First-principles data

The (111) surface plane of cubic KSF was studied in r2SCAN, where its surface energy equals 0.15 J/m^2.
LiFe3PdAl5 [R3m] was studied in PBEsol, where its volume equals 12.4 Å3/atom.
Sr5GeP2 [Pnma] was studied in r2SCAN, where its net magnetic moment μ equals 0.00 μB per atom.
Within r2SCAN, Ta3N4 [Pnma] is found to have a net magnetic moment μ of 0.00 μB per atom.
Mn3AlB [Pm-3m] (double counting: fixed, bands: pbesol, kelvin: 600) was studied in PBEsol+DMFT at 600 K with a fixed double counting, paramagnetic, where its energy gap from paramagnetic DMFT equals 0.0 eV, its largest persistent on-site moment along one axis in the paramagnetic DMFT solution equals 2.50 Bohr magnetons and its largest equal-time local moment ⟨m_z²⟩^(1/2) from dynamical mean-field theory (DMFT) equals 2.96 Bohr magnetons.
Within r²SCAN+rVV10, Mn4SnTe2 [I4/mmm] is found to have a volume of 25.7 Å3/atom.
Within r2SCAN, Ge [P21] is found to have a rigidity modulus of 55 GPa and a Young's modulus of 128 GPa. When Ge (Fd-3m) is measured, the shear modulus is 53.82 GPa (298 K, quasi-isotropic) and the Young's modulus is 131.1 GPa (298 K).
Within r2SCAN, scandium(III) fluoride (ScF3) [P-3m1] is found to have a formation enthalpy of -4.16 eV per atom. When ScF3 (Pm-3m) is measured, the formation enthalpy is -1629 kJ/mol (298.15 K, fluorine calorimetry).
Mg4Ni2GeO8 [I4/mmm] was studied in r2SCAN, where its density equals 4.73 g/cm³, its energy above the convex hull of competing phases equals 12 meV/atom and its cohesive energy per atom equals 5.15 eV per atom.
Within r2SCAN, SrZnAl2S5 [P21] is found to have a volume of 22.7 Å3/atom.
The (331) surface plane of FeNi2Zn [Fm-3m] was studied in r2SCAN, where its surface energy equals 2.01 J/m^2.
Within r2SCAN, Nb3Fe3H [Fd-3m] is found to have a density of 8.09 g/cm³, an energy above the convex hull of competing phases of 37 meV/atom, a cohesive energy per atom of 5.16 eV per atom and an electronic DOS g(EF) of 0.69 per eV per atom.
caesium perchlorate (CsClO4) [P4/nbm] was studied in HSE06, where its computed direct gap Eg^dir equals 7.45 eV.
LaZn3BiSb2 [R3m] was studied in a learned potential, on a structure that the potential relaxed and DFT didn't, where its MLIP-relaxed volume (no DFT relaxation) equals 27.15 Å3/atom, its formation energy from a machine-learning potential on its own relaxed structure without DFT relaxation equals -0.394 eV per atom and its ML-potential decomposition energy (negative if stable, structure relaxed by the potential and not by DFT) equals 73 meV/atom.
ScZrFe4 [F-43m] was studied in r2SCAN, where its bulk modulus K equals 132 GPa.
Within r²SCAN+U, FeZrO4 [C2/c] is found to have a formation enthalpy of -2.50 eV per atom.
VSiO3 [Cmcm] was studied in r²SCAN+U, where its density equals 4.37 g/cm³ and its energy above the convex hull of competing phases equals 314 meV/atom.
Within r²SCAN+U, FeO [C2/c] is found to have a formation enthalpy of -1.43 eV per atom. Experimentally, FeO (Fm-3m) has a formation enthalpy of -64.3 kcal/mol, or -1.39 eV/atom (291 K).
Ca2GaZr2N5 [P3m1] was studied in r2SCAN, where its rigidity modulus equals 118 GPa and its Young's modulus equals 289 GPa.
Within r2SCAN, scandium sesquioxide (Sc2O3) [R-3] is found to have a volume of 11.9 Å3/atom. Experiment gives Sc2O3 (Ia-3) a volume of 11.92 Å³/atom (diffraction).
SrY2O4 [P-6] was studied in DD-RSH-CAM with spin-orbit coupling, where its computed band gap equals 6.15 eV. In experiments on SrY2O4 (Pnma), the band gap is 6.1 eV (vacuum-ultraviolet reflectance).
Within r2SCAN, Y6Co13Cu5 [P-3m1] is found to have a density of 7.54 g/cm³, an energy above the convex hull of competing phases of 29 meV/atom, a cohesive energy per atom of 4.53 eV per atom and an electronic DOS g(EF) of 0.45 per eV per atom.
CaGeO2(O2) [P2/c] was studied in r2SCAN, where its computed direct gap Eg^dir equals 4.29 eV.
Be2Mo2BN5 [R3m] was studied in r2SCAN, where its volume equals 8.2 Å3/atom.
Na2Be2Ni7ScAl12O36 [P1] was studied in r2SCAN, where its bulk modulus K equals 200 GPa.
ilmenite-type magnesium metagermanate was studied in a fit to the RPA's screening (on r²SCAN's bands), where its screening parameter μ equals 1.49 Å⁻¹.
Within PBEsol+DMFT at 600 K with a fixed double counting, Pd2Se [Pnma] is found to have a proportion of states on the magnetic ions at the poorer edge of the DMFT band gap, defined as 0 if the gap is absent or set by a broad band of 0.00 %.
Within r2SCAN, Co3Rh4ZnAl4 [P4/mmm] is found to have a bulk modulus K of 195 GPa.
HfTi2Se4 [Pnnm] was studied in r²SCAN+rVV10, where its volume equals 20.3 Å3/atom.
The (001) surface plane of Re3Se4F [P-1] was studied in r²SCAN+rVV10, where its ionization potential equals 6.56 eV.
Ca5MnBi2N2 [P4/mmm] was studied in r²SCAN+rVV10, where its volume equals 21.8 Å3/atom.
Ca2Ni2O5 [Pbam] was studied in r2SCAN, where its bulk modulus K equals 137 GPa.